Compound & Symmetry & Case & Method & Volume per atom [A^3/atom] & measured \\
\hline
Nb₅TaIr₂ intermetallic & P4̄m2 & - & TM & 16.9 & - \\
beta-MoSi₂ & - & under biaxial strain of +2.4% in the (101̄0) plane & PET-OMat-S+D3(BJ) (machine-learned potential) & 13.6 & unstrained MoSi2 (I4/mmm): volume = 13.42 Å³/atom (diffraction) \\